Simulation summary

Within PBEsol+DMFT, NbCo4Al5 (space group P4/mmm) is found to have a max. long-lived d moment (PM state) of 0.200 Bohr magnetons, a maximum instantaneous local moment of a d shell of 1.715 Bohr magnetons and a ratio of the quasiparticle effective mass to the band mass of 1.361.
Within HSE06 hybrid DFT, monoclinic Si3TeO8 (space group C2, monoclinic) is found to have a calculated electronic band gap of 5.24 eV.
CdNi2Al (space group P4/mmm) was studied in SevenNet-l3i5 (machine-learned potential), where its frequency of the lowest Γ-point optical mode (negative values denote imaginary frequencies) equals 99.68 cm-1.
cubic lanthanum gallate was studied in HSE06+BSE, where its n(589 nm) with excitonic effects equals 2.189.
Within r2SCAN meta-GGA, trigonal Pd2In3 (space group P-3m1, trigonal) is found to have an a-axis length of 4.560 Å, a c-axis lattice parameter of 5.569 Å, a mass density of 9.227 g/cm^3 and a mean nearest-neighbor separation of 2.759 Å. Measurements on it find a = 4.52, c = 5.49 Å (D5_13).
orthorhombic nickel monosilicide (NiSi) (space group Pmmn, orthorhombic) ([010]–[100] shear strain: +3.6%) was studied in r2SCAN meta-GGA, where its density of states N(E) averaged over approximately E_F ± 0.2 eV equals 0.263 states/eV per atom, its average electron speed at the Fermi level equals 6.054 10⁵ m/s, its elastic strain energy equals 5.935 meV per atom and its shear stress σ_s equals 4.604 GPa.
rhombohedral PtCo3Ni (space group R3m, rhombohedral) (uniaxially strained by -1.5% along [010]) was studied in r2SCAN meta-GGA, where its net magnetic moment μ equals 1.31 μ_B/atom.
Within PET-OMAD-S (machine-learned potential), orthorhombic K2PdS2 (space group Pbam, orthorhombic) is found to have an E_f of -0.92 eV atom⁻¹.
Within GLLB-SC, tetragonal CsRbK2Sr4Bi4 (space group I4mm, tetragonal) (biaxially strained by +1.6% in the (001) plane) is found to have a calculated smallest direct gap of 2.178 eV.
cubic MnAl12 (space group Im-3, cubic) (under 10 GPa) was studied in r2SCAN meta-GGA, where its cell volume per atom equals 14.4 Å3/atom.
87R-SiC (space group R3m) (+1.2% biaxial strain in the (11-20) plane) was studied in Tersoff (force field), where its cell volume per atom equals 10.3 Å3/atom. In experiments on unstrained SiC (R3m), the volume is 10.36 Å³/atom (diffraction).
Within DFT-LDA, orthorhombic TaAu3 (space group Pmmn, orthorhombic) is found to have a density of states N(E) averaged over approximately E_F ± 0.4 eV of 0.398 states/eV per atom.